DFT results

PBEsol+U predicts that a film with its surfaces parallel to the (010) planes of MgHgS$_2$ (~9 Å thick, indexed on the ordered crystal's axes, outermost Hg replaced by Cd) has a conduction band minimum below the vacuum level of 4.50 eV.
Experimentally, undoped Zn3Ta2O8 (C2/c) has a band gap of 4.5 eV (powder, UV-Vis diffuse reflectance). HSEsol+SOC gives the Cd$_{\mathrm{Zn}}$ defect (site 1 of 2) in Zn$_3$Ta$_2$O$_8$ (C2/c, monoclinic) (1/6 substitution) a theoretical max. energy gap near E$_F$ of 5.045 eV and a theoretical HOMO-LUMO gap of 5.045 eV.
r²SCAN+D3(BJ) predicts that Ti$_2$PdN (R-3m, rhombohedral) has a formation enthalpy of -1.30 eV atom⁻¹.
r2SCAN predicts that MgBe$_3$Te$_4$ (P-43m, cubic) has an electron effective mass of 0.42 m0.
r²SCAN+D3(BJ) predicts that ZrVSe4 (P2/m) has a total magnetic moment per atom of 0.19 Bohr magnetons per atom.
PBEsol predicts that Ag$_{11}$SnP$_4$Se$_{16}$ (Cm, monoclinic) has a theoretical max. energy gap near E$_F$ of 0.232 eV and a theoretical HOMO-LUMO gap of 0.000 eV.
As measured, undoped AgInO2 (α, delafossite, R-3m) has a band gap of 1.9 eV. HSE06 gives the Sb$_{\mathrm{In}}$ defect in delafossite AgInO$_2$ (R-3m, rhombohedral) (doped with 25% antimony) a theoretical max. energy gap near E$_F$ of 1.646 eV and a theoretical HOMO-LUMO gap of 1.646 eV.
r2SCAN gives the neutral V$_{\mathrm{As}}$ defect (site 1 of 4) in InAl$_5$As$_6$ (R3, rhombohedral) (periodic cell with 24 atoms) (remark: doubtful) a total spin moment per cell of 1.001 Bohr magnetons.